Computed values

* AgAlS₂ (space group #166): TASK theoretical smallest direct gap 3.279 eV; vs measured: AgAlS2 (chalcopyrite, I-42d): band gap 3.13 eV
* InGa₅Sb₆ (space group #25): TASK theoretical smallest direct gap 0.534 eV
* Na₂PtSe₂ (space group #36): GGA-PBEsol theoretical smallest direct gap 1.325 eV
* chalcopyrite CuInS2 (space group I-42d), -3% biaxial strain in the (100) plane, other dimensions held: B3LYP theoretical smallest direct gap 1.561 eV, energy relative to the unstrained cell 17.82 meV/atom, mean in-plane stress, positive in tension -4.505 GPa; vs measured: unstrained CuInS2 (I-42d): band gap 1.56 eV (powder, optical transmission)
* GaAlN₂ (space group #156), +2.4% biaxial strain in the (10-10) plane, other dimensions held: HSE theoretical smallest direct gap 3.714 eV
* SiO₂ (space group #5), +1.5% uniaxial strain along [100]: PBE0 theoretical smallest direct gap 8.295 eV; vs measured: unstrained SiO2 (P42/mnm): optical gap 8.75 eV (single crystal, 290 K, optical absorption threshold)
* CdMgSSe (space group #160), +1.5% biaxial strain in the (0001) plane: HSE theoretical smallest direct gap 2.191 eV
* InGaN₂ (space group #156), at 1.5 GPa: B1WC theoretical smallest direct gap 1.503 eV; vs measured: In0.5Ga0.5N (alloy, wurtzite, P63mc): band gap 1.75 eV (film, 295 K, optical absorption)